Simulation summary

PBEsol gives monoclinic HfTiO$_4$ (P2$_1$) (-1% [100] uniaxial strain) (remark: doubtful) a hole mass (harmonic mean over directions) of 3.200 m_e.
LDA predicts that an ultrathin sheet of GeSc$_2$S$_2$Te$_2$ (biaxial strain ε$_∥$ = +2%) has an energy relative to the unstrained cell of 6.501 meV/atom and a mean in-plane stress, positive in tension of 3.176 N/m.
LDA gives monoclinic In$_2$GeSiO$_7$ (Cm) a mean electron mass of 0.29 electron masses.
LDA gives trigonal HfSi$_5$C$_6$ (P3m1) an energy of formation of -0.2 eV per atom.
PBE gives monoclinic Sc$_3$In$_2$N$_5$ (C2/m) (-2.25% [001] uniaxial strain) a longest distance from N to its first shell of neighbours of 2.340 Å and a mean transverse strain of 0.481 %.
PBE gives monoclinic LiFeS$_2$O$_8$ (C2/m) (at 6 GPa) a largest spin moment on one atom of 3.953 μB. In experiments on LiFeS2O8 (P21/c) at ambient pressure, the ordered moment is 4.33 μB (for Fe, 1.85 K, neutron powder diffraction).
PBE gives Co4HoSb12 (Im-3) an energy of formation of -0.2 eV per atom.
PBEsol gives rhombohedral RuIr (R$\bar{3}$m) a density of states within about 0.2 eV of the Fermi level of 0.891 states/eV per atom and a mean Fermi velocity of 7.040 10⁵ m/s.
r2SCAN gives trigonal W$_3$CrB$_8$ (P3m1) (remark: doubtful: it includes the strain energy of another functional's geometry) an energy of formation of -0.3 eV per atom.
PET-MAD-S 1.6 (machine-learned potential) gives tetragonal ZrTi$_2$N$_3$ (I4/mmm) (biaxially strained by +2% in the (001) plane) an energy relative to the unstrained cell of 14.29 meV/atom and a mean in-plane stress, positive in tension of 10.35 GPa.
r2SCAN gives HfSnS4 (Imma) (remark: without LO-TO splitting) a top optical phonon of 336 cm⁻¹.
SevenNet-0 (machine-learned potential) predicts that rhombohedral BaSrNF (R3m) has an energy of formation of -1.8 eV per atom.